Computed values

| Compound | Space group | Case | measured | Functional | Remark | Result |
|---|---|---|---|---|---|---|
| LaCu<sub>2</sub>P<sub>2</sub> | - | (10-11)-cut slab, about 12 Å thick (on the ordered crystal's own axes), with Zr for the outermost La | - | GGA-PBEsol | - | average nearest-neighbor distance 2.400 Å; vertical distance between the top and bottom atoms 8.951 Å; first-neighbor distance from a substitutional site to the film's host atoms 2.567 Å |
| TiSnTaS<sub>6</sub> | Cm | nanosheet, 1 layer | - | BEEF-vdW | - | workfunction 5.87 eV |
| ScTaAu<sub>8</sub> | P4/m | - | - | BEEF-vdW | - | ΔE<sub>f</sub> -0.23 eV/atom |
| Hg2ZnS3 | Cmc21 | (100) surface, 12.1 Å film | - | HISS | - | E<sub>vac</sub> − E<sub>VBM</sub> 6.67 eV |
| Sr2Pt4Si3 | C2 | neutral He interstitial, 36-atom cell | - | HSE06 hybrid DFT | - | density of states within about 0.4 eV of the Fermi energy 0.399 states/eV per atom |
| NiTe | R3m | - | NiTe (P63/mmc): volume = 18.15 Å³/atom (diffraction) | PET-OMat-S (machine-learned potential) | - | V/N 19.3 Å3/atom |
| RhAg<sub>7</sub> | Fm-3m | neutral point defect V<sub>Ag</sub> (next to 12 Ag), 32-atom cell, Ag-rich | - | SevenNet-l3i5 (machine-learned potential) | - | formation energy 0.65 eV |
| Zr<sub>2</sub>NiZn<sub>3</sub> (10-10) surface | P6<sub>3</sub>/mmc | 8.8 Å film | - | HISS | - | density of states within about 0.2 eV of the Fermi energy 0.493 states/eV per atom; spin polarization ratio near the Fermi energy -1.43 %; maximum site-projected spin moment 0.896 Bohr magnetons |
| PbCd<sub>4</sub>Te<sub>5</sub> (100) surface | Imm2 | 4.6 Å film | - | vdW-DF3-opt2 | - | conduction band minimum below the vacuum level 3.70 eV |
| Nb6WMo5 | Immm | (001) surface, 20.3 Å film | - | GGA-PBEsol | - | calculated energy gap 0.00 eV |
| MgScZnIn | F-43m | - | - | HSE06 hybrid DFT | doubtful: it includes the strain energy of another functional's geometry | ΔE<sub>f</sub> -0.29 eV/atom |
| NaHf3O6 | Cm | - | - | r2SCAN meta-GGA | - | ρ<sub>calc</sub> 8.763 g/cm3; average nearest-neighbor distance 2.082 Å; a-axis lattice constant 14.16 Å; unit cell dimension b 3.170 Å; unit-cell parameter c 5.530 Å; cell angle beta (conventional cell) 91.92 ° |